Computed values

Ag3LiSe4Ti (P-43m) was studied in r2SCAN+D3(BJ)-ATM, where its low-frequency dielectric constant equals 11.
Within DFT-LDA, ordered BeSe0.5Te0.5 (I-42d) is found to have a mean atomic volume of 19 A^3/atom.
Within HSE, Sc2Mn2Ni3Ru (Fmmm) (remark: without LO-TO splitting) is found to have a maximum zone-center phonon frequency (no LO-TO splitting) of 310 1/cm.
KInO2 (P63/mmc) (+2% biaxial strain in the (11-20) plane, other dimensions held) was studied in DSH, where its computed bandgap energy equals 4.9 eV.
Within r2SCAN+rVV10, CuHfNiRh (Pmmm) ((001) in-plane biaxial strain of +1.6%, no out-of-plane cell relaxation) is found to have a computed bandgap energy of 0.0 eV.
Within r²SCAN, CCsFO3Pb (P-6m2) ((0001)-plane biaxial strain: +0.5%) (remark: without LO-TO splitting) is found to have a maximum zone-center phonon frequency (no LO-TO splitting) of 1422 1/cm. Experimentally, unstrained CCsFO3Pb (P-6m2) has a highest zone-centre phonon of 1407 cm⁻¹ (vibrational spectroscopy).
Hf3Pt8Ta (Immm) was studied in GGA-PBEsol, where its mean atomic volume equals 17 A^3/atom.
BeGe2MgP4 (I-4) was studied in MS1 (remark: doubtful), where its conduction-band effective mass equals 0.28 m_e.
Within PET-OMAD-S (machine-learned potential), Zr2HgI2Br2 (C2/m) is found to have a G_VRH of 8.18 GPa, a Hill-averaged Young's modulus of 20.48 GPa, a Poisson's ratio (Hill) of 0.251, a vL (polycrystal) of 2.036 km/s, an aggregate shear-wave velocity VS of 1.174 km/s and a Debye temperature derived from elastic moduli of 122.5 K.
AuPdRuV (Pmmm) was studied in r²SCAN (remark: doubtful), where its min. optical phonon freq. at Γ (imag. as negative) equals 102.0 1/cm.
Gd3OZr (P-4m2) was studied in r²SCAN (remark: doubtful: the cells may be in different spin or electronic states, so their differences needn't come from the stated change), where its mean atomic volume equals 24 A^3/atom.
Within HSE, GaInPSb (Pmm2) (uniaxial strain ε = -1.5% along [100]) is found to have a mean atomic volume of 27 A^3/atom.